{"formula": "(1 0 0) O4TiV surface", "sg": "P-421m, tetragonal", "case": "6.9 Å thick layer", "xc": "PBE", "maximum spin magnetic moment on a single atom [μ_B]": 1.515}
{"formula": "Ag2NbO6Ta", "sg": "R3, rhombohedral", "xc": "SevenNet-l3i5 (machine-learned potential)", "elastic constant C44 [GPa]": 17.13, "highest Gamma-point phonon wavenumber of the calculated cell [1/cm]": 871.1, "νH": 0.419, "polycrystalline longitudinal sound velocity [km s⁻¹]": 4.530, "polycrystalline shear wave velocity [km s⁻¹]": 1.689, "Debye temperature from elastic constants [K]": 244.7}
{"formula": "boron nitride", "case": "two-dimensional structure", "xc": "rVV10", "ionization energy [eV]": 5.83}
{"formula": "NaO3Cl", "sg": "P21/m", "case": "(001) surface, 6.2 Å film", "xc": "HSE06@PBE", "calculated E_gap [eV]": 6.89}
{"formula": "PdPt3Si4", "sg": "Pm, monoclinic", "case": "point defect Al_Si (site 3 of 4), substituted fraction x = 1/16", "xc": "PET-OMat-S (machine-learned potential)", "substitutional energy [eV]": -0.77}
{"formula": "2H-gallium monosulfide", "xc": "PBE+D3(BJ)", "calculated E_gap [eV]": 1.53, "experimental value": "band gap 2.53 eV"}
{"formula": "HgSeTeZn", "sg": "R3m, rhombohedral", "xc": "PBEsol", "a [Å]": 4.315, "length of lattice vector c [Å]": 21.03, "crystallographic density Dx [g/cm^3]": 6.945, "mean nearest-neighbor separation [Å]": 2.538, "separation of the closest pair of atoms [Å]": 2.430}
{"formula": "SnHf2TiO8", "sg": "P3m1", "xc": "PBE", "electron effective mass [m_0]": 1.26}
{"formula": "(1 1 0) Al5CoNi4 surface", "sg": "P4/m, tetragonal", "case": "9.1 Å thick layer", "xc": "MACE-MPA-0 (machine-learned potential)", "surface energy γ [J m-2]": 2.19}
{"formula": "(11-20) Ga2InP3 surface", "sg": "P3m1, trigonal", "case": "7.9 Å thick layer", "xc": "PBE+D3(BJ)", "remark": "doubtful: it includes the strain energy of another functional's geometry", "surface energy γ [J m-2]": 0.90}
{"formula": "Br3ClH8Li4O4", "sg": "Pm, monoclinic", "xc": "MACE-MPA-0 (machine-learned potential)", "formation energy per atom [eV per atom]": -1.43}
{"formula": "C2HfSi", "sg": "P3m1, trigonal", "case": "neutral point defect V_C (site 3 of 6), 36-atom host supercell, chemical potentials taken from the elemental phases", "xc": "PBE", "remark": "doubtful: it includes the strain energy of another functional's geometry", "energy of formation [eV]": 1.75}
{"formula": "(1 0 0) GaInN2 surface", "sg": "Pmn21, orthorhombic", "case": "5.1 Å thick layer", "xc": "PBE", "electron affinity (EA) [eV]": 4.74}
{"formula": "(1 0 0) Si2TiZr surface", "sg": "Pmn21, orthorhombic", "case": "5.5 Å thick layer", "xc": "LDA", "remark": "doubtful: it includes the strain energy of another functional's geometry", "surface energy γ [J m-2]": 2.18}
{"formula": "thallium indium sulfide-II", "xc": "HSE06", "calculated E_gap [eV]": 1.07, "experimental value": "TlInS2 (layered, C2/c): band gap 2.28 eV (fundamental absorption edge)"}
{"formula": "(0 1 0) AlAs3GaIn surface", "sg": "Imm2, orthorhombic", "case": "8.2 Å thick layer", "xc": "r2SCAN", "electron affinity (EA) [eV]": 3.94}